First-principles data

Within HSEsol, orthorhombic palladium antimonide (Pd$_{3}$Sb$_{2}$) [Ibam] is found to have a density of states within about 0.2 eV of the Fermi level of 0.334 states/eV per atom.
Within PBEsol, monoclinic HgK$_{2}$SSe$_{3}$Si [Cm] is found to have a formation energy of -0.7 eV/atom.
tetragonal Pt-Ni-Cu compound Pt$_{4}$NiCu$_{3}$ [P4/mmm] (+1.5% [100] uniaxial strain) was studied in EAM (force field), where its volume equals 13 Å³/atom.
Pt3Cu2Al [Cmmm] was studied in SevenNet-0 (machine-learned potential), where its bulk modulus equals 187 GPa.
B19 TiPd [Pmma] (-1% uniaxial strain along [001]) was studied in r2SCAN+SOC, where its density of states within about 0.2 eV of the Fermi level equals 1.076 states/eV per atom and its mean Fermi velocity equals 3.156 10⁵ m/s.
In5GaP3Sb3 [P3m1] (+1.2% uniaxial strain along [0001]) was studied in PET-MAD-S 1.6 (machine-learned potential), where its energy relative to the unstrained cell equals 1.147 meV/atom and its uniaxial stress, positive in tension equals 1.058 GPa.
orthorhombic Au-In compound Au$_{5}$In$_{2}$ [Cccm] was studied in PBEsol, where its density of states within about 0.4 eV of the Fermi level equals 0.315 states/eV per atom.
β-AgLi [Pm$\bar{3}$m] was studied in AM05, where its volume equals 15 Å³/atom. In experiments on it, the volume is 15.90 Å³/atom (diffraction).
Within LDA, monoclinic AgAu$_{2}$CaIn$_{3}$Y$_{2}$ [Cm] is found to have a density of states within about 0.4 eV of the Fermi level of 0.468 states/eV per atom.
UGe2 [Cmmm] (+1.5% biaxial strain in the (100) plane) was studied in LDA, where its volume equals 19 Å³/atom.
trigonal Al$_{3}$Ga$_{3}$P$_{4}$Sb$_{2}$ [P3m1] was studied in r2SCAN, where its formation energy equals -0.4 eV/atom.
Within OFR2, FeAu [R-3m] (spins ferromagnetic) is found to have a net magnetic moment of 1.5 μB/atom.
CO2 [Pbcn] (at 4.5 GPa) was studied in PET-MAD-S 1.6+D3(BJ) (machine-learned potential), where its volume equals 11 Å³/atom. In experiments on CO2 (Pa-3) at ambient pressure, the volume is 14.82 Å³/atom (150 K, diffraction).
tetragonal Cs$_{3}$FH$_{2}$ [I4/mmm] was studied in PBEsol, where its mean electron effective mass equals 0.51 m_e.
Within r2SCAN, orthorhombic cesium cadmium silicide (Cs$_{2}$CdSi) [Cmcm] (keeping the Cs$_{2}$ZnSi lattice) is found to have a calculated band gap of 0.4 eV.
Within MN15-L, triclinic Ge$_{8}$H$_{24}$N$_{6}$NiO$_{4}$ [P$\bar{1}$] is found to have a largest spin moment on one atom of 1.682 μB.